Computed values

compound	space group	system	experiment	functional	remark	result
V6CuAg3	Amm2, no. 38	-	-	N12	-	enthalpy of formation 0.2 eV per atom
Ti3Te4	R-3m, no. 166	-	-	rVV10	-	lowest zone-centre optic mode frequency (negative when imaginary) 35.51 cm^-1
HfZr4Cu	P4/mmm	-	-	DFT (PBEsol)	-	mean density of states in a window of roughly ±0.2 eV centred on EF 1.106 states/eV per atom; G_VRH 37.74 GPa; aggregate Young's modulus Y (VRH) 101.3 GPa; elastic stiffness constant C11 161.8 GPa; elastic stiffness constant C12 56.68 GPa; elastic stiffness constant C13 97.25 GPa
Ti2AgB2	Cmmm	-	-	hybrid DFT (HSE06)	-	mean density of states in a window of roughly ±0.2 eV centred on EF 0.317 states/eV per atom
MgAu3In2	P-3m1, no. 164	-	-	DFT (PBEsol)	doubtful: it relaxed to a cell whose proportions differ from the given one's by over 8%; without LO-TO splitting	top zone-centre optical mode 210 cm^-1
PtBiS	P2_13, no. 198	-	-	DFT (PBEsol)	-	calculated band gap 0.0 eV
TiRhAg2	I4/mmm, no. 139	pressurized to 3 GPa	-	DFT (r2SCAN)	-	unit cell dimension a 3.729 Å; lattice parameter c 8.838 Å; theoretical density 9.903 g cm⁻³; avg. NN distance rNN 2.637 Å; smallest first-neighbour distance of silver 2.637 Å; maximum first-shell bond length around silver 2.891 Å
Au3Pd	Pmm2, no. 25	-	Au3Pd (alloy, Fm-3m): formation enthalpy -32 kJ/mol (298 K, direct reaction calorimetry)	DFT (PBEsol)	-	enthalpy of formation 0.0 eV per atom
ilmenite NiTiO3	R-3	+4.5% uniaxial strain along [1-100], other dimensions held	-	rigid-ion Morse (force field)	not the ground state	lowest zone-centre optic mode frequency (negative when imaginary) 132.9 cm^-1
GaAl2P2As	I-4m2, no. 119	-	-	DFT (PBEsol)	without LO-TO splitting	top zone-centre optical mode 438 cm^-1
CrRh2	P6_3/mmc, no. 194	(11-20) in-plane biaxial strain of -1%	-	DFT (r2SCAN)	-	unit cell dimension a 2.636 Å; lattice parameter c 12.69 Å; theoretical density 11.12 g cm⁻³; avg. NN distance rNN 2.505 Å; smallest first-neighbour distance of chromium 2.505 Å; maximum first-shell bond length around chromium 2.668 Å
KRb3BeP2	R3m, no. 160	-	-	hybrid DFT (HSE06)	-	calculated band gap 1.6 eV
BiNbO4	C2/c, no. 15	(001) in-plane biaxial strain of +1%	-	DFT (r2SCAN)	-	lowest zone-centre optic mode frequency (negative when imaginary) 61.77 cm^-1
Sc3BiSbTe	C2/c, no. 15	-	-	DFT (PBEsol)	doubtful: it relaxed to a cell whose proportions differ from the given one's by over 8%	enthalpy of formation -1.0 eV per atom
CrS2	Pa-3	-	-	TM	-	total magnetic moment per atom 0.7 μB per atom
Cs2RbAsF6	Fm-3m, no. 225	[110] axis strained uniaxially by +0.8%	-	hybrid DFT (HSE06)	-	mean atomic volume 22 A^3/atom